Simulation summary

HfTiS6, ultrathin sheet, -2% biaxial strain in its plane
functional: HSE06
remark: doubtful
electron affinity: 4.88 eV

hexagonal MoBiF in P-6m2
functional: LDA
net magnetic moment: 0.35 μB/atom

trigonal VSnHfSe6 in P3m1
functional: LDA
remark: doubtful: it includes the strain energy of another functional's geometry
formation energy: -0.71 eV/atom

trigonal PbSi5C3Ge3 in P3m1
functional: MACE-MPA-0 (machine-learned potential)
volume: 16.2 Å³/atom

TaWSe4, ultrathin sheet, +1.2% uniaxial strain along a shortest lattice vector
functional: PBE
work function: 5.30 eV

tetragonal Fe2Pt3Ni3 in P4mm
functional: PBE
density of states within about 0.2 eV of the Fermi level: 0.895 states/eV per atom
spin polarisation near the Fermi level: -58.34 %
largest spin moment on one atom: 3.036 μB

tetragonal TiCoNiSi6 in I4mm, +4.5% uniaxial strain along [100], other dimensions held
functional: CHGNet 0.3.0 (machine-learned potential)
energy relative to the unstrained cell: 13.60 meV/atom
uniaxial stress, positive in tension: 6.841 GPa

RuCuCo in Imm2
functional: PET-OMat-S (machine-learned potential)
formation energy: 0.25 eV/atom

Cu3Zn2 in R-3m, on the lattice of Ag3Zn2
functional: PBE
computed band gap: 0.00 eV

rhombohedral BaAl2ZrO6 in R32, at 1.5 GPa
functional: PBEsol
mean electron effective mass: 1.11 m_e

CoPdSi in P-62m, no spin
functional: LDA
density of states within about 0.4 eV of the Fermi level: 0.828 states/eV per atom
energy relative to the ferromagnetic start: 0.00 meV per Co atom

PdAl2 in Fm-3m
functional: PBE
density of states within about 0.2 eV of the Fermi level: 0.390 states/eV per atom
mean Fermi velocity: 10.52 10⁵ m/s
shear modulus (Hill average): 33.50 GPa
Young's modulus (Hill average): 91.23 GPa
elastic constant C11: 147.0 GPa
elastic constant C12: 91.52 GPa

rhombohedral Pb2BiTaO6 in R-3
functional: mBJ
computed smallest direct gap: 2.795 eV

V2S3Se, ultrathin sheet, +2% biaxial strain in its plane
functional: r²SCAN+rVV10
largest spin moment on one atom: 1.119 μB

Janus PtSSe in P3m1, +1.6% biaxial strain in the (0001) plane
functional: LDA
remark: doubtful
density of states within about 0.2 eV of the Fermi level: 0.161 states/eV per atom

wurtzite aluminum antimonide, +2.25% biaxial strain in the (0001) plane
functional: MS2
volume: 30.5 Å³/atom
lab value: unstrained AlSb (F-43m): volume = 28.86 Å³/atom (diffraction)

Ti2AlN3 in P63mc
functional: MACE-MPA-0 (machine-learned potential)
shear modulus (Hill average): 66.10 GPa
Young's modulus (Hill average): 177.8 GPa
elastic constant C11: 295.0 GPa
elastic constant C12: 129.7 GPa
elastic constant C13: 159.1 GPa
elastic constant C33: 235.0 GPa

hexagonal aluminum nitride in P63/mmc, started as NiAs type
functional: PW91
transverse speed of sound in a polycrystal: 6.678 km/s
elastic Debye temperature: 1072 K
lab value: AlN (P63mc): Debye temperature = 970 K (300 K); AlN (wurtzite, P63mc): transverse speed of sound = 6333 m/s

monoclinic Mo4S2SeTe5 in Pm
functional: PBE
remark: doubtful
mean electron effective mass: 0.60 m_e

cubic MnCuPtGa in F-43m
functional: PBE
formation energy: -0.31 eV/atom

orthorhombic ZnAl in Cmmm
functional: optB86b-vdW
volume: 16.4 Å³/atom

monoclinic WMo3SeTe7 in Pm
functional: r²SCAN+rVV10
remark: doubtful: it includes the strain energy of another functional's geometry
formation energy: -0.27 eV/atom

tetragonal Sn2GeSiO8 in I-4
functional: PBEsol
static dielectric constant: 18.8

orthorhombic Cd4ZnS5 in Imm2
functional: PET-MAD-S 1.6 (machine-learned potential)
lowest optical phonon at the zone centre (negative if imaginary): 40.18 cm⁻¹